Cu4 Gd1 Y1 in No. 44
functional: r2SCAN meta-GGA
E_form: -0.22 eV per atom

Co1 Ge1 La1 in No. 129, spin-restricted
functional: r2SCAN meta-GGA
E_form: -0.54 eV per atom

ThAl2Si in P-3m1
functional: r2SCAN meta-GGA
E_form: -0.40 eV per atom

FeSbS in P21/c
functional: DFT (PBEsol)
E_form: -0.49 eV per atom

Li1 S2 Sn1 in No. 164
functional: r2SCAN+rVV10
E_form: -0.80 eV per atom

Ge2 Rh2 Sr1 in No. 139
functional: DFT (PBE)
E_form: -0.78 eV per atom

Ga1 S3 Tl3 in No. 2
functional: optB86b-vdW
E_form: -0.52 eV per atom

AcOI in P4/nmm
functional: r2SCAN+rVV10
E_form: -3.11 eV per atom

CaAl12O19 in P63/mmc
functional: r2SCAN meta-GGA
E_form: -3.31 eV per atom
lab value: formation enthalpy = -10720 kJ/mol (298 K, alkali borate solution calorimetry at 1063 K)

Fe1 O6 Sr2 Ti1 in No. 225
functional: r2SCAN+U
E_form: -2.81 eV per atom

Ag2 Co1 Zr2 in No. 139
functional: r2SCAN meta-GGA
E_form: -0.14 eV per atom

Ga3 Nb5 in No. 140
functional: r2SCAN meta-GGA
E_form: -0.41 eV per atom
lab value: formation enthalpy = -212 kJ/mol (give or take 0.018, by direct synthesis calorimetry)

Ga2 Ir3 La1 in No. 191
functional: r2SCAN meta-GGA
E_form: -0.75 eV per atom

In2 O10 Te2 Zn1 in No. 136
functional: HSE06+D3
E_form: -1.33 eV per atom

K2 Li1 P1 in No. 194
functional: r2SCAN+rVV10
E_form: -0.46 eV per atom

β′-CuZn
functional: r2SCAN meta-GGA
E_form: -0.11 eV per atom
lab value: formation enthalpy = -23.9 kJ/mol

Cu7 Ga1 in No. 225
functional: r2SCAN meta-GGA
E_form: -0.05 eV per atom

Ba2 Gd1 O6 Pa1 in No. 14
functional: r2SCAN meta-GGA
E_form: -3.60 eV per atom

As2 O13 Pb8 in No. 12
functional: r2SCAN meta-GGA
E_form: -1.38 eV per atom

Y2O2(SO4) in C2/c
functional: r2SCAN meta-GGA
E_form: -2.95 eV per atom

Rh1 Sb1 Sc1 in No. 216
functional: r2SCAN meta-GGA
E_form: -1.05 eV per atom

K1 Nb1 Te2 in No. 194
functional: r2SCAN+rVV10
E_form: -0.78 eV per atom

LaIr3B2 in P6/mmm
functional: r2SCAN meta-GGA
E_form: -0.71 eV per atom

beta-LiPb
functional: r2SCAN meta-GGA
E_form: -0.32 eV per atom
lab value: formation enthalpy = -61.2 kJ/mol (β-brass type, 298 K)